KCO3 (P21/c): theory against experiment

Volume
- calculated, r2SCAN: 15.78 Å³/atom
- lab: 15.44 Å³/atom (diffraction)